DFT results

r2SCAN gives TaScP (space group Pnma) a shear modulus of 103 GPa, a Young's modulus of 254 GPa, a Poisson ratio of 0.23, a density of 8.40 g/cm³, a hydrostatic bulk modulus of 158 GPa and a universal anisotropy index of 0.17.
r2SCAN gives Ga4Ir3RhCa2 (space group P-4m2) a shear modulus of 34.0 GPa, a Young's modulus of 93.6 GPa, a Poisson ratio of 0.38, a density of 9.51 g/cm³, a hydrostatic bulk modulus of 128 GPa and a universal anisotropy index of 0.17.
r2SCAN gives AuSc4GeC2 (space group P-6m2) a shear modulus of 56.8 GPa, a Young's modulus of 145 GPa, a Poisson ratio of 0.28, a density of 5.89 g/cm³, a hydrostatic bulk modulus of 110 GPa and a universal anisotropy index of 0.08.
r2SCAN predicts that ZrGaSr2S5 (space group Cmc21) has a shear modulus of 27.3 GPa, a Young's modulus of 69.7 GPa, a Poisson ratio of 0.28, a density of 3.98 g/cm³, a hydrostatic bulk modulus of 51.4 GPa and a universal anisotropy index of 0.49.
r²SCAN+U gives K3Cr(OH)6 (space group R-3c) a shear modulus of 16.2 GPa, a Young's modulus of 41.6 GPa, a Poisson ratio of 0.28, a density of 2.49 g/cm³, a hydrostatic bulk modulus of 31.6 GPa and a universal anisotropy index of 0.36.
r2SCAN predicts that CuHf5Sb3 (space group P63/mcm) has a shear modulus of 73.1 GPa, a Young's modulus of 185 GPa, a Poisson ratio of 0.27, a density of 12.2 g/cm³, a hydrostatic bulk modulus of 133 GPa and a universal anisotropy index of 0.20.
r²SCAN+rVV10 gives CuInTe2 (copper indium telluride) (space group Pmn21) a shear modulus of 20.1 GPa, a Young's modulus of 53.2 GPa, a Poisson ratio of 0.32, a density of 6.02 g/cm³, a hydrostatic bulk modulus of 49.9 GPa and a universal anisotropy index of 0.85. As measured, CuInTe2 (chalcopyrite, I-42d) has a Young's modulus of 64 GPa (ultrasound), a density of 6.1 g/cm³ and a bulk modulus of 36 GPa. As measured, CuInTe2 (I-42d) has a Poisson's ratio of 0.313.
r2SCAN gives monoclinic potassium chlorate (space group P21/m) a shear modulus of 10.4 GPa, a Young's modulus of 26.4 GPa, a Poisson ratio of 0.27, a density of 2.39 g/cm³, a hydrostatic bulk modulus of 17.9 GPa and a universal anisotropy index of 1.2. In experiments on it, the density is 2320 kg/m³ (298 K).